{"formula": "LiBiO3 (lithium bismuthate)", "sg": "R-3c", "xc": "LDA", "remark": "doubtful: it includes the strain energy of another functional's geometry", "formation energy [eV per atom]": -1.50}
{"formula": "GaAlSb2", "sg": "P3m1", "xc": "LDA", "volume [Å³ per atom]": 28.1}
{"formula": "HfSnS2Se2", "sg": "Pm", "case": "biaxially strained by +1.6% in the (100) plane", "xc": "PBE+D3(BJ)", "energy relative to the unstrained cell [meV/atom]": 4.199, "mean in-plane stress, positive in tension [GPa]": 1.464}
{"formula": "cubic calcium zirconate", "case": "relaxed from Cmmm", "xc": "HSE06@PBE", "calculated band gap [eV]": 5.20}
{"formula": "CaPbTi2O6", "sg": "P4mm", "xc": "GLLB-SC", "calculated band gap [eV]": 3.53}
{"formula": "SrFeNO2", "sg": "P4/mmm", "case": "+2% biaxial strain parallel to (001), zero out-of-plane strain", "xc": "PBE", "net magnetic moment [μB per atom]": 0.42}
{"formula": "Ga5P4As", "sg": "R3m", "xc": "PET-MAD-S 1.6+D3(BJ) (machine-learned potential)", "lowest optical phonon at the zone centre (negative if imaginary) [cm⁻¹]": 51.80}
{"formula": "Co4NiGe", "sg": "P-6m2", "case": "pressurized to 2.5 GPa", "xc": "r²SCAN", "lattice constant a [Å]": 3.972, "lattice constant c [Å]": 4.895, "density [g/cm³]": 9.114, "mean distance to the nearest neighbour [Å]": 2.318, "shortest distance from Co to its first shell of neighbours [Å]": 2.293, "longest distance from Co to its first shell of neighbours [Å]": 2.618}
{"formula": "SnSe (tin selenide)", "sg": "Fm-3m", "case": "cell parameters taken from GeSe", "xc": "PBE", "calculated band gap [eV]": 0.00, "lab value": "unstrained SnSe (Pnma): band gap = 0.88 eV (polycrystal, 95% dense, UV-Vis-NIR reflectance)"}
{"formula": "Cu2GaAlO4", "sg": "P-3m1", "xc": "MACE-MPA-0 (machine-learned potential)", "shear modulus (Hill average) [GPa]": 64.24, "Young's modulus (Hill average) [GPa]": 168.8, "elastic constant C11 [GPa]": 232.9, "elastic constant C12 [GPa]": 79.46, "elastic constant C13 [GPa]": 86.82, "elastic constant C33 [GPa]": 445.0}
{"formula": "CaPbHf2O6", "sg": "Amm2", "xc": "PBEsol", "hole mass (harmonic mean over directions) [m_e]": 0.610}
{"formula": "InGa4As5", "sg": "I-4m2", "xc": "r²SCAN", "mean electron effective mass [electron masses]": 0.04}
{"formula": "CsK2VF7", "sg": "P4/mbm", "xc": "PBE+U", "largest spin moment on one atom [μB]": 0.980}
{"formula": "Ti2SiGe3", "sg": "P3m1", "xc": "PBEsol", "density [g/cm³]": 4.976, "mean distance to the nearest neighbour [Å]": 2.273, "lattice constant a [Å]": 3.376, "lattice constant c [Å]": 11.55, "mean distance from the Ti site to its 4 nearest neighbours [Å]": 2.438}
{"formula": "Sr2TlAsI2", "sg": "P-6m2", "case": "+1.5% biaxial strain in the (0001) plane", "xc": "PET-MAD-S 1.6 (machine-learned potential)", "energy relative to the unstrained cell [meV/atom]": 2.325, "mean in-plane stress, positive in tension [GPa]": 0.607}
{"formula": "MoSSe", "sg": "P-3m1", "xc": "GFN1-xTB (tight binding)", "remark": "doubtful: it relaxed to a cell whose proportions differ from the given one's by over 8%", "volume [Å³ per atom]": 19.1}
{"formula": "Ga5AsSb4", "sg": "I-4m2", "case": "-1% biaxial strain in the (110) plane", "xc": "PBE", "energy relative to the unstrained cell [meV/atom]": 1.600, "mean in-plane stress, positive in tension [GPa]": -0.846}
{"formula": "Zr11VO24", "sg": "Pmm2", "xc": "PBE", "volume [Å³ per atom]": 11.4}
{"formula": "PbO", "case": "sheet", "xc": "WC", "highest zone-centre vibration of the computed cell [cm⁻¹]": 473.3}
{"formula": "Co5C8", "sg": "F-43m", "xc": "LDA", "largest spin moment on one atom [μB]": 0.002}
{"formula": "In2GaBTe6", "sg": "P-6m2", "xc": "MACE-MPA-0 (machine-learned potential)", "lowest optical phonon at the zone centre (negative if imaginary) [cm⁻¹]": -231.2}
{"formula": "LaTiNO2", "sg": "I2_12_12_1", "xc": "r²SCAN", "mean electron effective mass [electron masses]": 1.14}
{"formula": "Pb2BiTaO6", "sg": "P4/mmm", "xc": "MACE-MPA-0 (machine-learned potential)", "remark": "without LO-TO splitting", "highest zone-center phonon frequency [cm⁻¹]": 759}
{"formula": "PdNiGe2", "sg": "P2_1/m", "xc": "PBEsol", "remark": "doubtful: it includes the strain energy of another functional's geometry", "formation energy [eV per atom]": -0.37}
{"formula": "CaCd2As2", "sg": "P-3m1", "xc": "MACE-MPA-0 (machine-learned potential)", "lowest optical phonon at the zone centre (negative if imaginary) [cm⁻¹]": 60.73}
{"formula": "GeSiO4", "sg": "Cmmm", "case": "biaxially strained by +3% in the (001) plane", "xc": "r²SCAN", "lowest optical phonon at the zone centre (negative if imaginary) [cm⁻¹]": 203.8, "mean electronic relative permittivity": 3.658}
{"formula": "TaW2Mo", "sg": "P2/m", "case": "uniaxially strained by +2% along [010]", "xc": "PBEsol", "lattice constant a [Å]": 2.738, "lattice constant b [Å]": 4.577, "lattice constant c [Å]": 5.224, "density [g/cm³]": 16.63, "mean distance to the nearest neighbour [Å]": 2.718, "shortest distance from Mo to its first shell of neighbours [Å]": 2.720}
{"formula": "In2PAs", "sg": "R3m", "case": "+2.4% biaxial strain parallel to (0001), zero out-of-plane strain", "xc": "PW91", "remark": "doubtful: it includes the strain energy of another functional's geometry", "energy relative to the unstrained cell [meV/atom]": 15.38}
{"formula": "LiFeNbO4", "sg": "Imma", "case": "+1.5% [100]/[010] shear strain", "xc": "PBE", "mean distance to the nearest neighbour [Å]": 2.021, "shortest distance from O to its first shell of neighbours [Å]": 1.991, "longest distance from O to its first shell of neighbours [Å]": 2.212}
{"formula": "In2GaAlO6", "sg": "P-6m2", "case": "biaxially strained by +2% in the (11-20) plane", "xc": "PBEsol", "remark": "without LO-TO splitting", "highest zone-center phonon frequency [cm⁻¹]": 674}
{"formula": "MoSe2", "case": "sheet", "xc": "AM05", "calculated band gap [eV]": 1.56}
{"formula": "TmMn6InSn5", "sg": "P-6m2", "xc": "PBE", "lattice constant a [Å]": 5.436, "lattice constant c [Å]": 9.061}